formula & space group & system & theory & remark & result & experimental value \\
\hline
cobalt nickel boride (CoNiB$_2$) & Pmn2$_1$ & - & PET-OMat-S (machine-learned potential) & - & shear modulus (Hill average) 121.8 GPa; Young's modulus (Hill average) 318.7 GPa & - \\
intermetallic W$_4$Mo & Fmmm & (010) facet, 6.7 Å film & DFT (PBE) & - & work function 4.8 eV & - \\
β-lead fluoride & - & Ba dopant on a Pb site, 1 in 8 & PBE0@PBE & - & calculated widest gap near the Fermi level 6.668 eV; calculated gap between filled and empty levels 6.668 eV & undoped PbF2 (cubic, Fm-3m): band gap 5.0 eV \\
Bi2SeS2 & Pnma & - & PET-OMat-S (machine-learned potential) & doubtful: the cell and its end members may not have kept one structure & energy of mixing from Bi2Se3 and Bi2S3 in the Pnma structure 1.763 meV/atom & - \\
tetragonal germanium arsenide & - & (100) facet, 16.8 Å film & WC & doubtful: it includes the strain energy of another functional's geometry & surface energy 0.7 J/m2 & - \\
BiSb3Te6 & - & sheet & LAK & - & ionization energy 5.0 eV & - \\
hafnium zirconium tin nitride (Hf$_2$ZrSn$_3$N$_8$) & P1 & neutral N-site vacancy (site 5 of 8), 28-atom cell, from the pure elements & DFT (PBEsol) & - & defect formation energy 1.3 eV & - \\
NaLuS$_2$ (sodium lutetium sulfide) & R$\bar{3}$m & (11$\bar{2}$0) facet, 3.9 Å film & DFT (PBEsol) & - & surface energy 0.7 J/m2 & - \\
Sb$_2$SeTe$_2$ & R3m & - & DFT (LDA) & - & volume 30 Å³/atom & Sb2SeTe2 (R-3m): volume 30.32 Å³/atom (302 K, diffraction) \\
intermetallic TiTa$_2$NbCo$_8$ & P3m1 & - & DFT (PBEsol) & - & density of states within about 0.4 eV of the Fermi level 1.409 states/eV per atom; spin polarisation near the Fermi level -6.62 %; largest spin moment on one atom 0.500 μB & - \\
Pb$_3$SSe$_2$ & I4/mmm & As dopant on a Se site, 1 in 10 & PET-OMAD-S (machine-learned potential) & - & substitution energy 1.2 eV & - \\
TaNb3N4 & Cm & O substituting for N (next to 6 Nb), 1 in 12 & DFT (r2SCAN) & - & density of states within about 0.4 eV of the Fermi level 0.121 states/eV per atom & - \\
Re2CrMoO12 & - & sheet & DFT (PBE) & doubtful & largest spin moment on one atom 0.858 μB & - \\
BiSbSe$_2$Te & R3m & isolated sheet, 2 layers & PBEsol+D3(BJ) & - & calculated smallest direct gap 0.550 eV & bulk BiSbSe2Te (tetradymite solid solution, R-3m): band gap 0.3 eV (77 K, scanning tunneling spectroscopy) \\
gallium aluminum phosphide (Ga$_2$AlP$_3$) & I$\bar{4}$m2 & (100) facet, 3.9 Å film & PBE+D3(BJ) & - & ionization energy 5.8 eV & - \\
PtCoGeSi & P2$_1$ & - & DFT (LDA) & doubtful: it includes the strain energy of another functional's geometry & energy of formation -0.4 eV/atom & - \\